WTe4Cl6 (C2/c): calculated and measured properties

### Volume
| source | value | notes |
|---|---|---|
| r2SCAN+rVV10 | 29.78 Å³/atom | calculated |
| expt. | 29.82 Å³/atom | diffraction |